Simulation summary

Formula, Space group, lab value, Method, Volume [Å³/atom]
RbTi2(PO4)3, R-3c, "volume = 12.97 Å³/atom (295 K, diffraction)", "PBEsol, at 300 K with vibrations, on the crystal relaxed again in that", 13.3
orthorhombic WTe2, -, -, optB86b-vdW, 26.0
HgBaSe2, "Pmc2_1, no. 26", "volume = 30.76 Å³/atom (153 K, diffraction)", revPBE, 33.8
Ni2SiO4, Fd-3m, "volume = 9.30 Å³/atom (296 K, diffraction)", vdW-DF-cx, 9.3